First-principles data

| Compound | Symmetry | System | Functional | Result | observed |
|---|---|---|---|---|---|
| β-Li2TiO3 | C2/c | - | r²SCAN+U | harmonic volumetric phonon heat capacity ρc_v at 298 K calculated with r²SCAN+U 3.49 MJ/(m³·K) | - |
| TiGeO3 | R-3 | - | DFT (r2SCAN) | ⟨m_h*⟩ (r²SCAN) 0.62 m_0; electron DOS mass 7.87 m_0; electron effective mass in the lightest direction 1.83 m_0; electron effective mass in the heaviest direction 2.36 m_0; splitting between the lowest and next conduction bands at the conduction band minimum 0.43 eV; density of states effective mass of holes m_dh 0.62 m_0 | - |
| Nb6SrO | P4/nmm | - | r²SCAN+rVV10 | formation energy from the elements -0.59 eV/atom | - |
| ordered Mg2.5Zn1.5Ta2O9 | P3 | non-spin-polarized | r²SCAN+rVV10 | mass density 6.86 g/cc; atomisation energy per atom 6.14 eV/atom | - |
| Pb4CuNi3Zr4 | P-43m | - | linear response in r²SCAN | λ_ep (r2SCAN) 0.19 | - |
| Ba2ZnBr6 | Fm-3m | - | DFT (r2SCAN) | mass density 5.03 g/cc; decomposition energy ΔE_d (compound minus competing phases) 107 meV/atom; atomisation energy per atom 3.45 eV/atom | - |
| Sn2MgLa2 | P4/mbm | - | DFT (r2SCAN) | magnetic moment 0.00 μB per atom | - |
| Na2HfF6 | P21/c | - | DFT (r2SCAN) | static dielectric constant κ 7.5 | - |
| ZnCuPt2 | P4/mmm | - | DFT (r2SCAN) | mass density 15.61 g/cc; decomposition energy ΔE_d (compound minus competing phases) 2 meV/atom; atomisation energy per atom 4.60 eV/atom; total density of states (TDOS) at E_F 0.35 per eV per atom | - |
| Y2TeI | R-3m | - | r²SCAN+rVV10 | mean atomic volume 30.3 A^3/atom | - |
| AgCa2LiAs2 | Pmc21 | - | DFT (r2SCAN) | hole effective mass in the heaviest direction 1.05 m_0; separation ΔE between the top valence band and the next lower band at the hole band edge 0.23 eV; minimum energy separation to the next conduction band for states near the CBM 0.67 eV; minimum VB1–VB2 splitting over states near the VBM 0.14 eV; average effective mass of the heavier carrier 0.53 m_0 | - |
| YRbO2 | R-3m | - | DFT (r2SCAN) | mass density 5.02 g/cc; decomposition energy ΔE_d (compound minus competing phases) -115 meV/atom; atomisation energy per atom 5.59 eV/atom | - |
| MnCrO4 | Cmmm | - | PET-OMat, Reuss's bound at 300 K, on a structure that the potential relaxed and DFT didn't | MLFF Reuss bound on the bulk modulus at T = 300 K 176.8 GPa | - |
| LiBiO2 | Ibam | - | r²SCAN+D4 | magnetic moment 0.00 μB per atom | - |
| GaBr3Cl6 | R-3 | - | r²SCAN+rVV10 | mean atomic volume 26.5 A^3/atom | - |
| AlCsGe2Te6 | P1 | - | DFT (PBE) | mean atomic volume 38.2 A^3/atom | - |
| PbBa2B6O12 | R-3c | - | hybrid DFT (HSE06) | theoretical electronic band gap 5.43 eV | - |
| SnNbRh2 | I4/mmm | - | r²SCAN, from the Fermi surface | average plasma frequency 3.68 eV | - |
| PdTaCu3Te4 | P-43m | temperature: 300, bands: hse06, carriers: electrons, doping: 19 | strained cells' stresses (r²SCAN) | longitudinal modulus used as AMSET input 100 GPa | - |
| SrUO4 | R-3m | - | r²SCAN with independent particles and r²SCAN's gap | ε_∞ (IPA) 6.00; polarization-dependent absorption edge shift 0.19 eV | - |
| CaNi2As2 | I4/mmm | - | r²SCAN, from the Fermi surface | average plasma frequency 4.85 eV | plasma energy = 4.34 eV (single crystal, in the basal plane, 300 K, ab-plane reflectance) |
| NbSnS2 | P-6m2 | - | DFT (r2SCAN) | transparency bandwidth above the lowest plasmon energy 0.00 eV; hyperbolic window width ΔE 0.30 eV; chroma in the L*a*b* color space 7; CIELAB lightness 70; color coordinate a* 6; b* value -4 | - |
| PdCl2 | Immm | - | r²SCAN+rVV10 | magnetic moment 0.00 μB per atom | - |
| CoZrLiH5 | Imm2 | - | DFT (r2SCAN) | mean atomic volume 7.8 A^3/atom | - |
| MoAlScO6 | P312 | - | r²SCAN+U | magnetic moment 0.00 μB per atom | - |
| W2BaK2O8 | R-3m | - | DFT (r2SCAN) | magnetic moment 0.00 μB per atom | - |
| ordered In0.5Al0.5Se | I4/mcm | - | hybrid DFT (HSE06) | theoretical direct band gap 0.44 eV; mass density 4.76 g/cc; decomposition energy ΔE_d (compound minus competing phases) 37 meV/atom | - |
| WC-type ZrS | P-6m2 | - | DFT (r2SCAN) | mass density 5.72 g/cc; decomposition energy ΔE_d (compound minus competing phases) -196 meV/atom; atomisation energy per atom 6.18 eV/atom; total density of states (TDOS) at E_F 0.07 per eV per atom | - |
| BeHg2BiF7 | P1 | - | hybrid DFT (HSE06) | magnetic moment 0.00 μB per atom | - |
| double perovskite InBiCs2Br6 | Fm-3m | - | hybrid DFT (HSE06) | theoretical direct band gap 0.72 eV | - |
| VCuLi2S4 | P-42m | - | r²SCAN+rVV10 | magnetic moment 0.00 μB per atom | - |
| SbIO2F4 | P-1 | - | r²SCAN+D4 | mass density 4.24 g/cc | - |